DFT results

| crystal | symmetry | case | method | remark | result | measured |
|---|---|---|---|---|---|---|
| Ge2COS | Cc, No. 9 | (001) plane strained biaxially by +0.75% | PBE | - | lattice constant a 9.837 Å; lattice constant b 6.547 Å; lattice constant c 5.735 Å; density 3.696 g/cm³; mean distance to the nearest neighbour 1.921 Å; shortest distance from C to its first shell of neighbours 1.872 Å | - |
| 2H-MoTe2 | P6_3/mmc, No. 194 | at 1 gigapascals | optB88-vdW | - | calculated band gap 0.64 eV | MoTe2 (2H, P63/mmc) at ambient pressure: band gap = 1.0 eV |
| ScBi2GaO6 | R-3, No. 148 | -3% biaxial strain in (0001), no Poisson relaxation | rev-vdW-DF2 | - | calculated band gap 2.43 eV | - |
| Si3C5 | - | 2D sheet, both in-plane lattice constants changed by -1.6% | GFN1-xTB (tight binding) | - | calculated band gap 0.00 eV | - |
| Sr2ZrTiO6 | Pmm2 | at 4 GPa | rigid-ion Morse (force field) | doubtful | volume 13.0 Å³/atom | - |
| tetragonal HfO2 | - | - | GLLB-SC | - | calculated smallest direct gap 7.867 eV | HfO2 (monoclinic, P21/c): smallest direct gap = 5.61 eV (powder, 300 K, diffuse reflectance) |
| MgTi | R-3m, No. 166 | cell parameters taken from MgHf | LDA | - | density of states within about 0.2 eV of the Fermi level 0.951 states/eV per atom; mean Fermi velocity 2.564 10⁵ m/s | - |
| wurtzite MgO | P63mc | - | GW (G₀W₀@PBE) | - | calculated smallest direct gap 5.557 eV | MgO (Fm-3m): band gap = 7.8 eV (direct) |
| ordered Sr0.5Ca0.5Te | R-3m, No. 166 | - | PBE | - | mean electron mass 0.37 m_e | - |
| GeSi2O6 | C2, No. 5 | +1% biaxial strain in (001), no Poisson relaxation | r2SCAN | - | energy relative to the unstrained cell 0.338 meV/atom; mean in-plane stress, positive in tension 0.918 GPa | - |
| RhPtCo3Al10 | Pm, No. 6 | (001) plane strained biaxially by +0.75% | PBEsol | - | volume 15.7 Å³/atom | - |
| IrNi3Si2 | P-3m1 | - | WC | - | calculated band gap 0.00 eV | - |
| GeSb2SeTe3 | R3m, No. 160 | - | rev-vdW-DF2 | - | volume 28.9 Å³/atom | - |
| face-centered cubic La | - | - | CHGNet 0.3.0 (machine-learned potential) | - | volume 37.7 Å³/atom | volume = 37.13 Å³/atom (diffraction) |
| CsGeBrCl2 | P4/mmm, No. 123 | - | PBEsol | - | density 3.955 g/cm³; mean distance to the nearest neighbour 2.852 Å; lattice constant a 5.216 Å; lattice constant c 5.498 Å; mean distance from the Ge site to its 6 nearest neighbours 2.655 Å | - |
| SrRh2 | Fd-3m | - | revPBE | - | volume 20.0 Å³/atom | - |